Within SG4, V2CGe (#166) is found to have an electronic density of states near the Fermi level (within about 0.2 eV) of 0.929 states/eV per atom and a Fermi-surface average of vF of 3.278 10⁵ m/s.
Within TM, CaAlGaPo4 (#23) is found to have a cell volume per atom of 32 Å3/atom.
massicot (lead(II) oxide) was studied in r2SCAN+rVV10, where its cell volume per atom equals 19 Å3/atom. Measurements on it find a volume of 19.22 Å³/atom (diffraction).
Within DFT (PBEsol), Ti5W3 (#123) (remark: doubtful) is found to have a phonon-limited basal-plane resistivity at 300 K of 60.78 μΩ-cm, a c-axis electron-phonon resistivity at 300 K of 160.2 μΩ-cm, an electron-phonon interaction constant lambda of 1.959 and an electronic mean free path ℓ at 300 K of 1.001 nm.